Simulation summary

Task: estimate the DFT (LDA) result for β-CoAl.
Answer: V/N 11.0 Å^3/atom

Task: estimate the PET-OMAD-S (machine-learned potential) result for cubic perovskite KTaO3.
Answer: V/N 12.7 Å^3/atom
As measured, it has a volume of 12.69 Å³/atom (298 K, diffraction).

Q: What does DFT-r2SCAN give for kotulskite (PdTe) (P6_3/mmc) (+0.75% biaxial strain in the (0001) plane)?
A: The V/N is 21.9 Å^3/atom.
In the lab, unstrained PdTe (P63/mmc) shows a volume of 21.17 Å³/atom (diffraction).

Task: estimate the DFT-PBE result for Li8SeS3 (Pm-3m).
Answer: V/N 16.2 Å^3/atom

Q: What does r²SCAN+D4 give for fcc Ca (Fm-3m)?
A: The V/N is 42.9 Å^3/atom.
Experiment gives Ca (Fm-3m) a volume of 43.34 Å³/atom (diffraction).

Q: What does DFT-PBEsol give for TiAgAl2 (I-4m2)?
A: The V/N is 16.0 Å^3/atom.

Task: estimate the DFT (LDA) result for Li2CN2 (I4/mmm).
Answer: V/N 11.0 Å^3/atom
Measurements on it find a volume of 11.78 Å³/atom (diffraction).

Task: estimate the DFT-PBEsol result for RuCu (P-6m2).
Answer: V/N 12.6 Å^3/atom